Computed values

CoPtO2 delafossite, -4.5% uniaxial strain along [11-20]; r2SCAN; unit-cell edge length c 17.96 Å; density 11.82 g/cm^3; mean nearest-neighbour distance 1.912 Å; minimum distance from Pt to its nearest neighbors 2.005 Å; longest Pt–X distance (X = first-shell neighbor) 2.005 Å; average strain perpendicular to the loading direction 1.196 % [lab value: unstrained CoPtO2 (delafossite, R-3m): a = 2.82, c = 17.8 Å]
rhombohedral cesium oxide Cs2O in R-3m, #166; PBE (remark: doubtful); unit-cell edge length c 22.43 Å [lab value: a = 4.256, c = 18.99 Å (X-ray powder diffraction)]
tetragonal Ru2PtNi intermetallic in P4/mmm, #123, +1.2% uniaxial strain along [100]; PBEsol; unit-cell edge length c 3.797 Å; density 14.38 g/cm^3; mean nearest-neighbour distance 2.633 Å; minimum distance from Pt to its nearest neighbors 2.633 Å; longest Pt–X distance (X = first-shell neighbor) 2.668 Å; average strain perpendicular to the loading direction -0.387 %
GaAlAsBi in R3m, +1% biaxial strain in the (11-20) plane; PBE; unit-cell edge length c 21.40 Å; density 5.479 g/cm^3; mean nearest-neighbour distance 2.578 Å; minimum distance from Al to its nearest neighbors 2.497 Å; longest Al–X distance (X = first-shell neighbor) 2.720 Å; out-of-plane strain normal to (11-20) -0.681 %
rhombohedral hafnium tantalum carbide Hf4TaC5 in R-3m, #166, +2% biaxial strain in the (10-10) plane; PBEsol; unit-cell edge length c 40.41 Å; density 12.91 g/cm^3; mean nearest-neighbour distance 2.274 Å; minimum distance from Hf to its nearest neighbors 2.282 Å; longest Hf–X distance (X = first-shell neighbor) 2.347 Å; out-of-plane strain normal to (10-10) -0.986 %
gray selenium (Se), -1.2% biaxial strain in the (10-10) plane; PBE+D3(BJ); unit-cell edge length c 5.070 Å; density 5.420 g/cm^3; mean nearest-neighbour distance 2.437 Å; minimum distance from Se to its nearest neighbors 2.435 Å; longest Se–X distance (X = first-shell neighbor) 2.441 Å; out-of-plane strain normal to (10-10) 1.662 % [lab value: unstrained Se (gray, P3121): a = 4.36, c = 4.95 Å (298 K); unstrained Se (γ, hexagonal, P3121): density 4808 kg/m³]
rhombohedral Al2CS in R3m, #160, +2% uniaxial strain along [11-20]; LDA; unit-cell edge length c 17.82 Å; density 2.687 g/cm^3; mean nearest-neighbour distance 2.020 Å; minimum distance from C to its nearest neighbors 1.891 Å; longest C–X distance (X = first-shell neighbor) 2.019 Å; average strain perpendicular to the loading direction -0.472 %
tetragonal Hf2Rh intermetallic in I4/mcm, #140, +1% biaxial strain in the (100) plane; r2SCAN; unit-cell edge length c 5.720 Å; density 13.09 g/cm^3; mean nearest-neighbour distance 2.753 Å; minimum distance from Rh to its nearest neighbors 2.753 Å; longest Rh–X distance (X = first-shell neighbor) 2.860 Å; out-of-plane strain normal to (100) -1.419 %
hexagonal tungsten molybdenum telluride W3MoTe8 in P-6m2, #187, -2.4% uniaxial strain along [11-20]; rev-vdW-DF2; unit-cell edge length c 28.34 Å; density 9.215 g/cm^3; mean nearest-neighbour distance 2.724 Å; minimum distance from W to its nearest neighbors 2.726 Å; longest W–X distance (X = first-shell neighbor) 2.742 Å; average strain perpendicular to the loading direction 0.449 %
LaGaAs in I-4m2, -3% biaxial strain in the (100) plane; PBEsol; unit-cell edge length c 15.75 Å; density 6.980 g/cm^3; mean nearest-neighbour distance 2.688 Å; minimum distance from As to its nearest neighbors 2.432 Å; longest As–X distance (X = first-shell neighbor) 2.454 Å; out-of-plane strain normal to (100) 4.095 %
hexagonal hafnium aluminum carbide Hf3Al3C5 in P63/mmc, #194, -1% biaxial strain in the (10-10) plane; r2SCAN; unit-cell edge length c 27.08 Å; density 8.769 g/cm^3; mean nearest-neighbour distance 2.110 Å; minimum distance from C to its nearest neighbors 1.908 Å; longest C–X distance (X = first-shell neighbor) 2.348 Å; out-of-plane strain normal to (10-10) 0.480 %
SnCsI2Br perovskite in P4/mmm, #123, -1.5% uniaxial strain along [100]; PBEsol; unit-cell edge length c 5.748 Å; density 4.488 g/cm^3; mean nearest-neighbour distance 3.215 Å; minimum distance from Br to its nearest neighbors 2.874 Å; longest Br–X distance (X = first-shell neighbor) 2.874 Å; average strain perpendicular to the loading direction 0.037 %
rhombohedral aluminum gallium oxide AlGa3O6 in R3, #146, +0.8% biaxial strain in the (10-10) plane; PBEsol; unit-cell edge length c 13.45 Å; density 5.791 g/cm^3; mean nearest-neighbour distance 1.911 Å; minimum distance from O to its nearest neighbors 1.883 Å; longest O–X distance (X = first-shell neighbor) 2.117 Å; out-of-plane strain normal to (10-10) -0.594 %
TlInSSe in P4/mmm, +2.4% biaxial strain in the (100) plane; PBE; unit-cell edge length c 5.989 Å; density 6.834 g/cm^3; mean nearest-neighbour distance 2.956 Å; minimum distance from Se to its nearest neighbors 2.956 Å; longest Se–X distance (X = first-shell neighbor) 2.994 Å; out-of-plane strain normal to (100) -2.429 %
trigonal Ge2Ga2Te5 in P-3m1, #164, +2.4% biaxial strain in the (0001) plane; rev-vdW-DF2 (remark: doubtful); unit-cell edge length c 16.07 Å; minimum distance from Te to its nearest neighbors 2.782 Å; longest Te–X distance (X = first-shell neighbor) 3.111 Å; out-of-plane strain normal to (0001) -3.316 %
ferroelectric NbLiO3, -2.4% biaxial strain in the (11-20) plane; PBE; unit-cell edge length c 13.68 Å; density 4.656 g/cm^3; mean nearest-neighbour distance 1.911 Å; minimum distance from O to its nearest neighbors 1.872 Å; longest O–X distance (X = first-shell neighbor) 2.320 Å; out-of-plane strain normal to (11-20) 1.632 % [lab value: unstrained NbLiO3 (R3c): a = 5.148, c = 13.848 Å (powder XRD), density 4700 kg/m³ (single crystal, trigonal 3m)]